compound	space group	method	net magnetic moment [μB per atom]	experiment
tetragonal AlZnPt2Co2Ti2	P-4m2, #115	r²SCAN	0.0	-
orthorhombic intermetallic Y3Ti2Al9	Immm, #71	r²SCAN	0.0	-
CrSb3S8	R-3m	r²SCAN+rVV10	0.2	-
tetragonal intermetallic V5CrMn4	P4/mmm, #123	r²SCAN	0.1	-
hexagonal intermetallic SrIr	P6_3/mmc, #194	r²SCAN+rVV10	0.0	-
Gd2Mo2O7	I41/a	r²SCAN+U	1.6	Gd2Mo2O7 (cubic pyrochlore, Fd-3m): saturation moment per atom = 1.436 μB (powder, 2.5 K, magnetisation)
monoclinic intermetallic Ba5Zn2	C2/c, #15	r²SCAN	0.0	-
hexagonal scandium magnesium carbide (Sc2MgC)	P6_3/mmc, #194	r²SCAN	0.0	-
triclinic Fe2I5Br	P1, #1	r²SCAN+U+rVV10	0.0	-
trigonal rubidium sodium uranium chloride (RbNaUCl6)	P-31c, #163	r²SCAN+U	0.2	-
cubic thallium manganese vanadium fluoride (Tl2MnVF6)	Fm-3m, #225	r²SCAN+U	0.2	-
tetragonal rubidium thallium iridium oxide (Rb2TlIrO4)	I-4m2, #119	r²SCAN	0.2	-
hexagonal gadolinium nickel boride (GdNi4B)	P6/mmm, #191	r²SCAN	1.2	saturation moment per atom = 1.23 μB
cubic NbTiCaSrO6	F-43m, #216	r²SCAN+U	0.0	-
Tl2Ni2TeO6	C2/m	r²SCAN+U	0.0	-
monoclinic Mn2Te3O8	C2/c, #15	r²SCAN+U	0.0	-
tetragonal C8H8Br2CoN4	I4_122, #98	r²SCAN+rVV10	0.0	-
monoclinic chromium titanium sulfide (CrTi2S6)	C2/m, #12	r²SCAN+rVV10	0.3	-
monoclinic strontium titanium vanadium oxide (Sr3Ti2VO9)	C2/m, #12	r²SCAN+U	0.0	-
rhombohedral intermetallic Hf3Fe8Zn	R3m, #160	r²SCAN	1.3	-
Ca3WN3	P63/m	r²SCAN	0.1	-
MnAs2Se4	C2/m	r²SCAN+rVV10	0.0	-
tetragonal intermetallic Hf2AgAu3	P4mm, #99	r²SCAN	0.0	-
orthorhombic intermetallic NbVCo	Amm2, #38	r²SCAN	0.0	-
orthorhombic Ag3SiF8	C222, #21	r²SCAN	0.1	-
monoclinic strontium plutonium oxide (SrPuO4)	C2/m, #12	r²SCAN	0.3	-
trigonal PdCaIO6	P-31c, #163	r²SCAN	0.0	-
Rb3CuF7	P4/mbm	r²SCAN	0.0	-
hexagonal GaV4C2Sb	P-6m2, #187	r²SCAN	0.1	-
orthorhombic intermetallic NbV2Pt	Ama2, #40	r²SCAN	0.0	-
triclinic IrN2Cl4	P-1, #2	r²SCAN+rVV10	0.0	-
monoclinic potassium thallium ruthenium oxide (K3Tl3RuO8)	C2/m, #12	r²SCAN	0.0	-